## AgPd4Sr (F-43m, cubic), Ba atom occupying a Sr lattice site, 1 out of 4
r²SCAN results
electronic DOS in a window of about ±0.4 eV centered on the Fermi energy: 0.583 states/eV per atom

## Cu5Ag4Co3 (P3m1, trigonal), Cd atom occupying a Cu lattice site (site 2 of 5), with 20% cadmium
DFT-LDA results
electronic DOS in a window of about ±0.4 eV centered on the Fermi energy: 0.620 states/eV per atom
near-EF spin polarization: -49.31 %
largest local magnetic moment (spin contribution): 1.647 μ_B

## Ir2Fe (P21/m, monoclinic), neutral H interstitial, 24-atom simulation cell
HLE17 results
electronic DOS in a window of about ±0.4 eV centered on the Fermi energy: 0.891 states/eV per atom
near-EF spin polarization: 0.41 %
total magnetization of the cell: 0.188 μ_B
largest local magnetic moment (spin contribution): 3.084 μ_B

## Sn2InLa6 (P-62m, hexagonal)
r²SCAN results
volume: 34.0 Å³ per atom

## Rh2B (Pnma, orthorhombic)
GGA-PBEsol results
enthalpy of formation: -0.23 eV atom⁻¹

## Ir3Ga2Al (P4/mmm)
HSE results
remark: doubtful: it includes the strain energy of another functional's geometry
enthalpy of formation: -0.77 eV atom⁻¹

## ordered Cs0.5Na0.5CdSb (11-20) surface (P-3m1, trigonal), t_film = 9.7 Å
DFT-LDA results
remark: doubtful: it includes the strain energy of another functional's geometry
surface energy σ: 0.36 J/m2

## MgZn2-type Ru2Y (10-10) surface, t_film = 9.0 Å
MS1 results
work function: 3.01 eV

## CoCr2Ge (F-43m, cubic)
GGA-PBEsol results
remark: doubtful
total magnetic moment per atom: 0.26 Bohr magnetons per atom

## chalcopyrite CuInSe2 (I-42d)
GGA-PBEsol results
single-crystal elastic constant C44: 32.35 GPa
polycrystalline Poisson's ratio ν (Hill average): 0.339
longitudinal wave velocity of the polycrystalline aggregate: 4.018 km/s
speed of sound (shear waves, polycrystal): 1.981 km/s
Debye temperature ΘD from the average sound velocity: 229.4 K
experiment: Poisson's ratio = 0.35 (polycrystal, 295 K, from pulse-echo speeds of sound), longitudinal speed of sound = 3.77 km/s (diamond-like, literature experiment), transverse speed of sound = 2.1 km/s (diamond-like, literature experiment), Debye temperature = 222 K (chalcopyrite, calorimetric, 0 K value, low-temperature specific heat)

## VMgO3 (010) surface (Cmcm, orthorhombic), t_film = 20.3 Å
HSE12s results
calculated band gap Eg: 4.55 eV

## Cu2V3 (Fmmm, orthorhombic)
GGA-PBEsol results
remark: doubtful: it relaxed to a cell whose proportions differ from the given one's by over 8%
volume: 12.4 Å³ per atom

## germanium(II) sulfide (P3m1, trigonal), two-dimensional crystal, 2 layers thick
r2SCAN+rVV10 results
remark: doubtful
conduction band minimum below the vacuum level: 4.65 eV
experiment: GeS (Pnma): electron affinity = 4.11 eV (photoemission ionisation energy minus band gap)

## Ag7Rh (Fm-3m, cubic), Zn atom occupying an Ag lattice site (next to 12 Ag), with 14.3% zinc
r2SCAN+SOC results
electronic DOS in a window of about ±0.4 eV centered on the Fermi energy: 0.380 states/eV per atom

## Ba3Ga2 (P4/mbm), neutral Ga interstitial, 30-atom cell, Ba-rich
r²SCAN results
defect formation energy: 0.50 eV

## Ag3SF2 (Immm), (010) surface, 9.8 Å film
r²SCAN results
average nearest-neighbour interatomic distance: 2.388 Å
slab thickness d between the centres of the outermost atoms: 7.900 Å
minimum distance between any two atoms: 2.273 Å

## Zn8ScMg3 (P3m1, trigonal), neutral Zn vacancy (site 1 of 4), 36-atom simulation cell
HSE results
electronic DOS in a window of about ±0.4 eV centered on the Fermi energy: 0.281 states/eV per atom

## HfCuGe2 (P4/nmm), (101) surface, 10.4 Å film
rev-vdW-DF2 results
electronic DOS in a window of about ±0.2 eV centered on the Fermi energy: 0.514 states/eV per atom

## Al8Rh (101) surface (I4/mmm, tetragonal), t_film = 10.7 Å
r²SCAN results
electronic DOS in a window of about ±0.2 eV centered on the Fermi energy: 0.387 states/eV per atom

## Ta2AlO6 (P42/mnm), (100) surface, 9.3 Å film
HSE results
valence band maximum below the vacuum level: 5.40 eV

## BaNiSn2 (R-3m), (11-20) surface, 8.7 Å film
HSE results
remark: doubtful: it includes the strain energy of another functional's geometry
surface energy σ: 0.69 J/m2

## MnRb3H5 (I4/mcm, tetragonal), Co atom occupying a Mn lattice site, 1 out of 4
PBEsol+DMFT results
remark: not the ground state
highest long-lived on-site d-electron moment in the paramagnetic (PM) phase: 4.700 μ_B
largest instantaneous d-shell magnetic moment: 4.733 μ_B

## InNi2Mg (P63/mmc, hexagonal)
r²SCAN results
a-axis lattice constant: 4.276 Å
cell length c: 7.583 Å
ρ: 7.094 g/cc
average nearest-neighbour interatomic distance: 2.489 Å
minimum distance between any two atoms: 2.401 Å

## tantalum triselenide (P21/m, monoclinic), Sr atom occupying a Ta lattice site (site 1 of 2), 1 out of 12
DFT-LDA results
remark: doubtful: it includes the strain energy of another functional's geometry
substitution energy E_sub: 1.42 eV

## alpha-silver aluminum oxide, Ni atom occupying an Al lattice site, with 25% nickel
r²SCAN results
a-axis lattice constant: 2.889 Å
cell length c: 18.38 Å
⟨dNN⟩ (dopant site, 6-fold coordination): 1.967 Å
relative change in volume per atom: 0.643 %

## rhombohedral LN (R3c, rhombohedral), Al atom occupying a Li lattice site, 1 out of 8
HSE results
remark: doubtful: the moment doesn't fit the electron count, so bands are partly filled on this k-mesh
calculated widest gap in the density of states around EF: 4.410 eV
calculated highest occupied to lowest unoccupied eigenvalue gap: 0.000 eV
total magnetization of the cell: 0.750 μ_B
largest local magnetic moment (spin contribution): 0.148 μ_B
experiment: undoped LiNbO3 (trigonal, R3c): band gap = 4.0 eV

## Sn2CuCo (10-10) surface (P-3m1, trigonal), t_film = 3.4 Å
r²SCAN results
total magnetic moment per atom: 0.45 Bohr magnetons per atom

## Au3Pt (Pmmm, orthorhombic), neutral Au vacancy (next to 10 Au and 2 Pt), Pt-rich limit, 32-atom supercell
MACE-MPA-0 (machine-learned potential) results
defect formation energy: 0.80 eV

## ordered Mg1.5Zn0.5Au (P4/mmm, tetragonal)
HSE results
electronic DOS in a window of about ±0.4 eV centered on the Fermi energy: 0.244 states/eV per atom

## CoFeCrYC (Pmmm, orthorhombic)
PET-OMat-S (machine-learned potential) results
mixing energy relative to YFe2CoC and YCr2CoC in the P4/mmm structure: 6.399 meV/atom

## VPt8 (I4/mmm)
PET-OMat-S (machine-learned potential) results
remark: without LO-TO splitting
highest phonon wavenumber at q = 0 (without LO–TO splitting): 182 1/cm

## wurtzite zinc(II) selenide (P63mc, hexagonal), Fe atom occupying a Zn lattice site, with 12.5% iron
GGA-PBEsol results
total magnetization of the cell: 4 μ_B
largest local magnetic moment (spin contribution): 3.216 μ_B